Calculated properties

hybrid DFT (HSE06) run on Li2Ca2SbBi (P-6m2) finished: average volume per atom = 25.4 Å3/atom
hybrid DFT (HSE06) run on TaTiRu6 (P4/mmm) finished: average volume per atom = 14.0 Å3/atom
r2SCAN+SOC run on caesium lead chloride (CsPbCl3) (Cmcm) finished: average volume per atom = 34.1 Å3/atom; vs experimental value: CsPbCl3 (Pm-3m): volume = 35.22 Å³/atom (diffraction)
PET-OMat-S (machine-learned potential) run on iron tetranitride (FeN4) (P-1), -3% biaxial strain parallel to (001) finished: average volume per atom = 7.1 Å3/atom
r2SCAN-L run on ordered Ge0.3Si0.7 (R3m), +1.5% biaxial strain parallel to (0001) finished: average volume per atom = 21.3 Å3/atom
r2SCAN+D3(BJ) run on La2Se3 (Fddd) finished: average volume per atom = 34.6 Å3/atom
r2SCAN+SOC run on rock salt indium mononitride, +3% axial strain in the [110] direction finished: average volume per atom = 12.8 Å3/atom; vs experimental value: unstrained InN (P63mc): volume = 15.39 Å³/atom (diffraction)
r2SCAN+D3(BJ) run on dehydroxylated pyrophyllite (Al2Si4O11) (P-1) finished: average volume per atom = 12.8 Å3/atom; vs experimental value: volume = 13.06 Å³/atom (diffraction)
DFT (LDA) run on RhAl5 (I4/mcm) finished: average volume per atom = 16.1 Å3/atom
DFT-PBEsol run on Pt3Ni2 (C2/m) finished: average volume per atom = 13.3 Å3/atom
MACE-MPA-0 (machine-learned potential) run on dilithium peroxide (LiO) (Immm) finished: average volume per atom = 9.2 Å3/atom; vs experimental value: LiO (P63/mmc): volume = 8.47 Å³/atom (diffraction)
DFT (r2SCAN) run on KRhTe2 (P-3m1) finished: average volume per atom = 28.3 Å3/atom